DFT results

| formula | space group | system | observed | method | remark | maximum zone-center phonon frequency (no LO-TO splitting) [cm⁻¹] |
|---|---|---|---|---|---|---|
| InAgSiS4 | I-4 | - | - | r²SCAN | without LO-TO splitting | 503 |
| GaCu2Zr | Fm-3m | - | - | LDA | without LO-TO splitting | 218 |
| wurtzite zinc oxide | - | +0.5% uniaxial strain along [1-100] | unstrained ZnO (P63mc): highest zone-centre phonon = 551.7 cm⁻¹ (single crystal, 10 K, inelastic neutron scattering) | rigid-ion Morse (force field) | without LO-TO splitting | 657 |
| NbZrBa2O6 | Fm-3m | - | - | PET-OMAD-S (machine-learned potential) | without LO-TO splitting | 744 |
| GaAgPtPd | I4/mmm | +2% biaxial strain in the (001) plane | - | MACE-MPA-0 (machine-learned potential) | without LO-TO splitting | 186 |
| ordered Si0.5Ge0.5 | P3m1 | - | Si0.5Ge0.5 (diamond-type random alloy, Fd-3m): highest zone-centre phonon = 490 cm⁻¹ (film, 300 K, Raman scattering) | B3LYP | without LO-TO splitting | 410 |
| pyrochlore lutetium titanate | Fd-3m | +1% uniaxial strain along [001], other dimensions held | - | r²SCAN | without LO-TO splitting | 794 |
| CuLaO2 | P63/mmc | - | CuLaO2 (3-layer polytype, R-3m): highest zone-centre phonon = 652 cm⁻¹ (powder, Raman) | PBEsol | without LO-TO splitting | 706 |
| Cd3Pt2 | P-3m1 | - | - | PBEsol | without LO-TO splitting | 185 |
| Cd4PbS4Se | R3m | - | - | PBEsol | without LO-TO splitting | 297 |
| NbNaSe3 | R-3 | - | - | r²SCAN | without LO-TO splitting | 274 |
| LiAgRh4 | Pmmm | - | - | HSE06 | without LO-TO splitting | 541 |